Simulation summary

According to HISS, a substitutional Ga impurity at the Al site (next to 4 P) in tetragonal ordered AlP$_{0.75}$As$_{0.25}$ in P$\bar{4}$m2 (sublattice concentration 1/16) has a calculated width of the largest electronic gap close to E$_{F}$ of 2.374 eV and a calculated gap between the highest occupied and lowest unoccupied levels of 2.374 eV.
At the MVS level, a substitutional Cd impurity at the Ga site (site 2 of 4) in hexagonal ordered GaSe$_{0.75}$S$_{0.25}$ in P$\bar{6}$m2 (12.5% Cd doping) shows a calculated width of the largest electronic gap close to E$_{F}$ of 1.438 eV and a calculated gap between the highest occupied and lowest unoccupied levels of 0.000 eV.
According to B1WC, neutral Be on the Zn site in monoclinic Be$_{2}$ZnTe$_{3}$ in Cc (calculated in a cell of 36 atoms) has a calculated width of the largest electronic gap close to E$_{F}$ of 2.775 eV and a calculated gap between the highest occupied and lowest unoccupied levels of 2.775 eV.
At the HISS level, Lu2Si2O7 in C2/m shows a calculated width of the largest electronic gap close to E$_{F}$ of 7.466 eV and a calculated gap between the highest occupied and lowest unoccupied levels of 7.466 eV. Experimentally, Lu2Si2O7 (C2/m) has an optical gap of 7.15 eV (10 K, exciton peak in synchrotron VUV luminescence excitation).
According to hybrid DFT (HSE06), a substitutional Se impurity at the As site (site 1 of 2) in monoclinic ordered In$_{0.125}$Al$_{0.875}$P$_{0.75}$As$_{0.25}$ in Cm (sublattice concentration 1/4) has a calculated width of the largest electronic gap close to E$_{F}$ of 1.785 eV and a calculated gap between the highest occupied and lowest unoccupied levels of 0.000 eV.
At the hybrid DFT (HSE06) level, SrPdF4 in I4/mcm (remark: doubtful) shows a calculated width of the largest electronic gap close to E$_{F}$ of 3.654 eV.
At the r²SCAN+rVV10 level, a substitutional Au impurity at the Si site in wurtz-stannite Cu$_{2}$HgSiS$_{4}$ (sublattice concentration 1/4) shows a calculated width of the largest electronic gap close to E$_{F}$ of 0.593 eV and a calculated gap between the highest occupied and lowest unoccupied levels of 0.000 eV.
According to r²SCAN+D3(BJ)-ATM, a neutral Sr interstitial in Sr2GeO4 in I4/mmm (35-atom cell) has a calculated width of the largest electronic gap close to E$_{F}$ of 2.433 eV and a calculated gap between the highest occupied and lowest unoccupied levels of 1.683 eV.